DFT results

InNbC2 (P63mc), on the lattice of InVC2; PBE; theoretical Eg^dir: 1.308 eV
RbAgGeF6 (P3m1), under uniaxial strain of +1.6% in the [0001] direction; HSE06@PBE; theoretical Eg^dir: 5.080 eV
Ta2O5 (Cmmm), under uniaxial strain of +2% in the [010] direction; PBE0+D3(BJ); theoretical Eg^dir: 5.002 eV; vs observed: unstrained Ta2O5 (Amm2): band gap 4.0 eV (powder, diffuse reflectance)
ScPS4 (I-4); HSE03; theoretical Eg^dir: 2.534 eV
PbSnO2 (Pma2), biaxially strained by +2% in the (001) plane; PBE0@PBE (remark: doubtful: the k-points may have missed a band edge, or a crossing of bands); theoretical Eg^dir: 3.482 eV
MgAl2ZrO6 (R32); PBE0@PBE; theoretical Eg^dir: 6.335 eV
rutile TiO2; GW (G₀W₀@PBE); theoretical Eg^dir: 3.180 eV; vs observed: smallest direct gap 3.2 eV (rutile)
GeSi2O6 (C2), under uniaxial strain of +1% in the [010] direction; HSE06@PBE; theoretical Eg^dir: 6.684 eV
SnSiO4 (Cmmm), +1.5% biaxial strain in the (001) plane, other dimensions held; GW (G₀W₀@PBE); theoretical Eg^dir: 3.685 eV
ScZnAlO4 (R3m); PBE; theoretical Eg^dir: 3.287 eV
RbAlO2 (Fd-3m), fixed CsAlO2 cell; HSE06@PBE; theoretical Eg^dir: 4.971 eV
HfSn3O8 (C222), ε_biax = -2.25% in the (001) plane, all other strains zero; PBE0@PBE; theoretical Eg^dir: 5.447 eV
Cu2AlGaO4 (Imm2), biaxially strained by -0.5% in the (001) plane; r2SCAN+D4; theoretical Eg^dir: 1.918 eV
ZrGeSi2O8 (I-4), biaxially strained by -0.75% in the (001) plane; PBE; theoretical Eg^dir: 2.611 eV
LiAuBr2 (R-3m); r2SCAN; theoretical Eg^dir: 1.704 eV
MgScSe2I (P2/m); PBEsol; theoretical Eg^dir: 1.166 eV
GeC, two-dimensional structure, -0.8% uniaxial strain along the shortest lattice vector; HSEsol; theoretical Eg^dir: 2.867 eV
ZrSiO4 (P2); HSE06; theoretical Eg^dir: 6.353 eV
GeSiO4 (Cmmm), shear strain of +2.25% between the [001] and [100] directions; PBEsol; theoretical Eg^dir: 3.045 eV
ZnSe (F-43m), fixed ZnS cell; PW91; theoretical Eg^dir: 1.792 eV; vs observed: unstrained ZnSe (F-43m): band gap 2.6 eV (0 K)
Ti2RuFeO6 (R3), under 4.5 GPa pressure; PW91; theoretical Eg^dir: 0.629 eV
GeSi2 (I-4m2), -0.5% biaxial strain in the (001) plane; PBEsol; theoretical Eg^dir: 0.524 eV
Mg4HfTiO8 (P2221), biaxially strained by +0.8% in the (001) plane; HSE06; theoretical Eg^dir: 5.374 eV
InGa2ScN4 (P3m1); GW (G₀W₀@PBE); theoretical Eg^dir: 1.974 eV